Simulation summary

* Ba4OF6 [P-42m]: diffusion Monte Carlo on cohesion (with LDA's fixed nodes, against r2SCAN) DMC correction to the cohesive energy -0.06 eV/atom
* ordered Cs0.75Na0.25Pb [Cmcm]: DFT-r2SCAN D_calc 5.75 g cm⁻³, formation energy ΔE_cp relative to the most competing phases -18 meV/atom, cohesive energy E_c 2.20 eV/atom
* Ba3WN3 [P63/m]: r2SCAN+DMFT at 600 K, paramagnetic DMFT mass enhancement 1.00, DMFT local moment μ_loc (instantaneous) 1.566 Bohr magnetons, DMFT persistent local moment 0.05 Bohr magnetons, DMFT spectral gap in the paramagnetic state 0.0 eV
* K2Ca3I8 [C2/m]: DFT-HSE06 calculated energy gap 5.06 eV
* InAsTe3 [P21/m]: r2SCAN+rVV10 D_calc 6.32 g cm⁻³, formation energy ΔE_cp relative to the most competing phases 25 meV/atom, cohesive energy E_c 2.84 eV/atom, electronic DOS g(E_F) 0.02 per eV per atom
* ScMnPt6 [P4/mmm]: DFT-r2SCAN D_calc 17.17 g cm⁻³, formation energy ΔE_cp relative to the most competing phases 7 meV/atom, cohesive energy E_c 5.98 eV/atom, electronic DOS g(E_F) 0.80 per eV per atom
* SrCuSn2 [Cmcm]: DFT-r2SCAN net spin moment 0.00 Bohr magnetons per atom
* ordered Ga0.125Al0.875N [Cm]: a fit to the RPA's screening (on r2SCAN's bands) reciprocal screening length 1.39 Å⁻¹
* Li3TaO4 [P2/c]: DFT-HSE06 calculated minimum direct band gap 6.39 eV, D_calc 5.92 g cm⁻³, formation energy ΔE_cp relative to the most competing phases -20 meV/atom [expt.: Li3TaO4 (alloy, Fm-3m): smallest direct gap = 4.95 eV (diffuse reflectance)]
* SrIn2P2 [P63/mmc]: DFT-HSE06 calculated energy gap 1.02 eV
* ordered Ge0.125Si0.875 [P-43m]: DFT-HSE06 calculated energy gap 0.96 eV
* chalcopyrite LiGaTe2 [I-42d]: DFT-HSE06 calculated minimum direct band gap 2.64 eV [expt.: band gap = 2.41 eV]
* YInO3 [P63/mmc]: r2SCAN+rVV10 modulus of rigidity 63 GPa, Young's modulus E 168 GPa
* NaRhCd3 [Cmmm]: DFT-r2SCAN ΔH_f -0.04 eV/atom
* Ge2Te3 [P-31m]: DFT-r2SCAN ΔH_f -0.05 eV/atom
* wolframite-type MnMoO4 [P2/c]: r2SCAN+U D_calc 5.20 g cm⁻³, formation energy ΔE_cp relative to the most competing phases -78 meV/atom [expt.: MnMoO4 (monoclinic, C2/m): density = 4.05 g/cm³ (298 K)]